Calculated properties

According to DD-r2SCANH, SiO2 in I-42d has a calculated bandgap energy of 10.8 eV. In the lab, SiO2 (quartz, P3121) shows a band gap of 9.0 eV (approximate).
At the an optimally tuned hybrid with spin-orbit coupling level, C2K2Pd in P-3m1 shows a calculated bandgap energy of 2.7 eV. As measured, C2K2Pd (P-3m1) has an optical gap of 2.55 eV (at the absorption edge's inflection point, at an unstated temperature, by diffuse reflectance, on a powder).